LiAg₄ [I4/m]
functional: r2SCAN
computed energy band gap: 0.00 eV

Lu₃VO₇ [C2/m]
functional: HSE06
computed energy band gap: 4.60 eV

YTiSbO₆ [Pna2₁]
functional: r2SCAN
computed energy band gap: 3.25 eV

InTe [P6₃/mmc]
functional: HSE06
computed energy band gap: 1.03 eV
observed: InTe (P63/mmc): band gap 2.1 eV (film, 1 layer, scanning tunnelling spectroscopy)

MgHgO2 [R-3m]
functional: DD-RSH-CAM with spin-orbit coupling
computed energy band gap: 4.12 eV

YZrCoNiSb₂ [R3m]
functional: HSE06
computed energy band gap: 0.99 eV

Be₆SiO₈ [Cmc2₁]
functional: HSE06
computed energy band gap: 8.65 eV

Ca₇Bi₃O₂ [Cmmm]
functional: r²SCAN+rVV10
computed energy band gap: 0.00 eV

NaAsP₂O₇ [P1]
functional: HSE06
computed energy band gap: 5.89 eV

Li₃Mg₂ZnAs₃ [Imm2]
functional: DD-RSH-CAM with spin-orbit coupling
computed energy band gap: 1.95 eV

zinc blende BP
functional: HSE06
computed energy band gap: 1.96 eV
observed: band gap 2.0 eV (adamantine, 300 K)

In₃Ga₄AlSe₁₂S₈ [P2]
functional: TASK
computed energy band gap: 2.25 eV

NiGe [P6₃/mmc]
functional: r2SCAN
computed energy band gap: 0.00 eV

ZnV₄S₈ [F-43m]
functional: r2SCAN
computed energy band gap: 0.65 eV

Zn4CoS5 [I-4]
functional: HSE06
computed energy band gap: 3.30 eV

AgCuSb₂Se₄ [P2₁/m]
functional: HSE06
computed energy band gap: 1.23 eV

Rb3NaLuTaO6 [C2]
functional: r²SCANh
computed energy band gap: 5.15 eV

CrZrV₂O₆ [Ibca]
functional: HSE06
computed energy band gap: 1.19 eV

LaTaO₄ [C2/c]
functional: HSE06
computed energy band gap: 5.70 eV

B₂CN [Amm2]
functional: r2SCAN
computed energy band gap: 0.00 eV

SrLaAuTe₃ [Pnma]
functional: HSE06
computed energy band gap: 1.44 eV

SrTe₂ [Pa-3]
functional: HSE06
computed energy band gap: 2.52 eV

Li₃Hf₃Ta₂Co₅Ge₅ [C2]
functional: HSE06
computed energy band gap: 1.66 eV

Al2Ti2SnGeSiO13 [P3]
functional: DD-RSH-CAM with spin-orbit coupling
computed energy band gap: 6.64 eV

NF₃ [I-43m]
functional: HSE06
computed energy band gap: 8.79 eV

Laves phase CsBi₂
functional: r²SCAN+rVV10
computed energy band gap: 0.00 eV
observed: band gap 0 eV (a metal, no gap)

OsTc₇N₄ [R3m]
functional: r2SCAN
computed energy band gap: 0.00 eV

OsTeSe [P213], no spin
functional: HSE06
computed energy band gap: 0.81 eV

ordered Mg₀.₅Hg₀.₅Sb₂ [F222]
functional: r²SCAN+rVV10
computed energy band gap: 0.29 eV

HfOS [P2₁3]
functional: DD-r²SCANH with spin-orbit coupling
computed energy band gap: 4.20 eV

LaBi₃Ge₃Se₃S₉ [R3c]
functional: HSE06
computed energy band gap: 2.09 eV

ZnSi₂PN₅ [Cmc2₁]
functional: r2SCAN
computed energy band gap: 3.15 eV